- beta-Si₃N₄, -0.75% [112̄0] uniaxial strain: DFT-r2SCAN atomic volume 10 Å^3/atom; vs measured: unstrained Si3N4 (P63/m): volume 10.39 Å³/atom (150 K, diffraction)